DFT results

PET-OMat-S (machine-learned potential) gives Fe2Sb in P4/nmm a volume of 15.7 Å³/atom.
PET-OMAD-S (machine-learned potential) predicts that TeSe5 in C2 (+1% biaxial strain in the (010) plane) has a volume of 25.6 Å³/atom.
PET-OMat-S (machine-learned potential) predicts that CdZn3SO3 in Pm (-0.75% biaxial strain in the (001) plane) has a volume of 15.5 Å³/atom.
PBE gives orthorhombic Ta2NbSi6 in C222 (-0.8% biaxial strain in the (100) plane) a volume of 14.5 Å³/atom.
GFN1-xTB (tight binding) gives trigonal ordered Si0.375Ge0.625 in P3m1 a volume of 23.4 Å³/atom.
rigid-ion Morse (force field) predicts that Ba2TiSnO6 in P4/mmm has a volume of 13.4 Å³/atom.
PBE predicts that rhombohedral Pr2Co14Al3 in R-3m has a volume of 13.4 Å³/atom.
SevenNet-0 (machine-learned potential) gives trigonal TaHfN2 in P3m1 a volume of 14.0 Å³/atom.
SevenNet-0 (machine-learned potential) gives ScInGa2O6 in R3 (+1% uniaxial strain along [1-100]) a volume of 11.3 Å³/atom.
MACE-MPA-0 (machine-learned potential) predicts that orthorhombic ordered Zr0.5Ti0.5Si in Pmm2 has a volume of 16.6 Å³/atom.
PBEsol predicts that trigonal NbMoN2 in P-3m1 has a volume of 10.2 Å³/atom.
PBEsol predicts that Hf4Co7Ge6 in Im-3m has a volume of 13.7 Å³/atom.
In experiments on CuO (C2/c), the volume is 10.13 Å³/atom (diffraction). PET-OMAD-S (machine-learned potential) predicts that tetragonal cupric oxide (CuO) in P4_2/mmc has a volume of 10.7 Å³/atom.
PET-OMat-S (machine-learned potential) predicts that stannite copper manganese tin sulfide (+1.5% biaxial strain in the (100) plane) has a volume of 20.8 Å³/atom.
PBEsol gives monoclinic Ge5C7 in Cm (at 6 GPa) a volume of 11.5 Å³/atom.
CHGNet 0.3.0 (machine-learned potential) gives trigonal HfGe2SiO8 in P3 a volume of 19.4 Å³/atom.